DFT results

At the r²SCAN+rVV10 with spin-orbit coupling level, LaYSb$_2$Te$_2$ [P4mm, No. 99] (element: Sb) shows a principal component of the electric field gradient at the antimony nucleus of -43.43 10²¹ V/m², an EFG asymmetry parameter η at Sb of 0.01, a ¹²¹Sb QCC of 570.3 MHz and a highest zero-field quadrupole resonance frequency of antimony-121 of 171.1 MHz. At the DFT (r2SCAN) level, MgSn$_3$Sb$_3$As [P4mm, No. 99] shows a ρ of 5.96 g/cm³, an energy relative to competing phases of 146 meV atom⁻¹, an atomisation energy per atom of 2.79 eV/atom and an electronic density of states at the Fermi level N(E$_F$) of 0.40 per eV per atom. According to HSE06+D3, C$_7$H$_{12}$ [P-1, No. 2] has a cell volume per atom of 7.8 A^3/atom. According to r²SCAN+rVV10, LaMnTe$_4$ [P4/nmm, No. 129] has a theoretical band gap of 0.00 eV. According to AMSET without the carriers' screening of phonons (r²SCAN's bands fitted to HSE06's, with spin-orbit coupling), silicon sesquitelluride [P1, No. 1] (temperature: 600, bands: hse06, carriers: electrons, doping: 19) has an AMSET-calculated electron mobility μ$_e$ at 600 K of 4 cm² V⁻¹ s⁻¹, an AMSET electron mobility along the second-best axis at 600 K of 4 cm² V⁻¹ s⁻¹, a fraction of electron scattering due to polar phonons in the pure crystal at 600 K of 86 %, a polar optical phonon scattering rate of electrons in the pure crystal at 600 K of 116.8 per ps, a μ$_e$ (n = 10¹⁹ cm⁻³, 600 K, AMSET) of 3 cm² V⁻¹ s⁻¹ and an electron conductivity σ$_n$ at 600 K (10¹⁹ electrons/cm³, AMSET) of 5 S/cm. According to the Bethe-Salpeter equation (on r²SCAN's bands), KTeO$_3$ [I4, No. 79] (gap: G0W0) has a BSE binding energy of the lowest singlet exciton of 0.493 eV, a splitting between the lowest singlet exciton and the first bright exciton of 0.000 meV, an energy spacing from the lowest singlet exciton (S$_1$) to the first nondark one of 0.000 meV, a total oscillator strength of the lowest bright exciton of 3.91 per nm³, an oscillator strength f of the lowest-energy bright exciton, maximized over light polarization of 5.9 per nm³ and a ΔE$_{ST}$ of 122.3 meV. According to DFT (r2SCAN), RbTe$_2$O$_6$ [R-3m, No. 166] has a clamped-ion dielectric permittivity ε(∞) of 5.48, a lowest optical phonon frequency ω$_{opt}$(Γ) of 42 cm-1 and a frequency of the highest optical mode at the Γ point (LO–TO splitting included) of 764 cm-1. According to DFT (r2SCAN), Ni$_3$Sn$_4$ [C2/m, No. 12] has a ρ of 8.71 g/cm³, an energy relative to competing phases of 7 meV atom⁻¹, an atomisation energy per atom of 4.03 eV/atom and an electronic density of states at the Fermi level N(E$_F$) of 0.39 per eV per atom. As measured, it has a density of 8.65 g/cm³ (298 K). According to hybrid DFT (HSE06), Mg3ZnO2(NO3)(OH)3 [P21] has a theoretical band gap of 3.73 eV. At the DFT (r2SCAN) level, DyCuAl$_3$ [I4mm, No. 107] shows a ΔE$_f$ of -0.49 eV/atom. According to r²SCAN, from the optical spectrum, LaSiI [P-3m1, No. 164] has a free-carrier plasma energy of 3.66 eV. According to r²SCAN+rVV10, RbAgSe$_2$ (100) [P4/mbm, No. 127] has a surface energy of 0.31 J/m^2. At the hybrid DFT (HSE06) level, Bi$_8$TiF$_6$ [P1, No. 1] (wavelength: 193) shows a n(193 nm, HSE06) of 0.91 and a birefringence at 193 nm from the HSE06 band structure of 0.239. At the strained cells' levels (r²SCAN, without spin-orbit coupling) level, ruthenium tetraphosphide [C2/c, No. 15] (temperature: 600, bands: hse06, carriers: holes, doping: 19) shows a deformation potential constant for holes of 2.5 eV. At the r²SCAN+U level, Rb$_2$Ni$_2$(SO$_4$)$_3$ langbeinite shows a ΔE$_f$ of -1.75 eV/atom. According to HSE06 with spin-orbit coupling, PbAl6P6Se2S24 [P1] has a spin splitting at the bottom of the conduction band with the HSE06 hybrid functional of 363 meV, a valley splitting at the valence band maximum (HSE06) of 0.000 meV and an E$_g$^dir − E$_g$ (HSE06+SOC) of 0.11 eV. According to DFT (r2SCAN), delafossite copper scandium oxide [R-3m, No. 166] has a r²SCAN fraction of the positive part of CTE(300 K) compensated by modes with γ$_i$ < 0 of 37 % and a direction-averaged CLTE at 300 K (full QHA with r2SCAN) of 3.7 ×10⁻⁶ K⁻¹. According to DFT (r2SCAN), rhombohedral potassium iodate has a bulk modulus B$_0$ of 26 GPa. According to DFT (r2SCAN), vanadyl arsenate [C2, No. 5] has a cell volume per atom of 12.2 A^3/atom. In experiments on VO(AsO4) (P21/c), the volume is 11.92 Å³/atom (298 K, diffraction). At the r²SCAN+rVV10 level, α-NaFeO2-type potassium bismuth disulfide shows a net magnetization of 0.00 μB/atom. At the Boltzmann equation in r²SCAN+rVV10 level, YbBe$_2$P$_2$ [P-3m1, No. 164] (temperature: 300, grain: 50) shows a mean relative phonon linewidth at 300 K (BTE, r2SCAN) of 0.76 % and a coherence fraction κ$_C$/(κ$_P$ + κ$_C$) at 300 K from r2SCAN BTE calculations of 0.49 %. At the HSE06+D3 level, BaCdZnAs$_2$ [Pnma, No. 62] shows a net magnetization of 0.00 μB/atom. At the DFT (r2SCAN) level, Sm$_3$Ni$_6$Sb$_5$ [P-6, No. 174] shows a cell volume per atom of 20.0 A^3/atom. According to DFT (r2SCAN), the (100) face of Ge2 Mg2 Pd1 Zn1 [P-4m2] has a surface energy of 0.99 J/m^2. At the G0W0 from r²SCAN level, LiBiS2 [R-3m] shows a theoretical minimum direct gap minus fundamental gap from G0W0, excluding exciton binding of 0.00 eV. According to DFT (r2SCAN), Li$_4$Al$_3$Ti$_3$Nb$_5$O$_{25}$ [Cm, No. 8] has a cell volume per atom of 11.6 A^3/atom. According to a model fitted to full electron-phonon transport (PBEsol, on bands fitted to HSE06's), TmAgTe2 [P-3m1] has a maximum p-type power factor of 15 μW/(cm K²). According to DFT (r2SCAN), Cu2MnGe [I4/mmm] has a G of 38 GPa and a Young's modulus (Y) of 102 GPa. At the r²SCAN+rVV10 level, Cs$_3$TlI$_4$ (321) [Im-3m, No. 229] (remark: perhaps lowered by a distortion) shows a surface energy of 0.21 J/m^2. At the r²SCAN+rVV10 level, Sb$_5$Se$_8$ (100) [F-43m, No. 216] shows a surface energy of 0.21 J/m^2. At the r²SCAN+U level, Rh2O3(II)-type chromium sesquioxide shows a bulk modulus B$_0$ of 236 GPa. In experiments on Cr2O3 (eskolaite, R-3c), the bulk modulus is 234 GPa (single crystal, 298 K, adiabatic). At the r²SCANh level, Ga$_4$Al$_2$P$_4$S$_3$ [Imm2, No. 44] shows a cell volume per atom of 21.0 A^3/atom.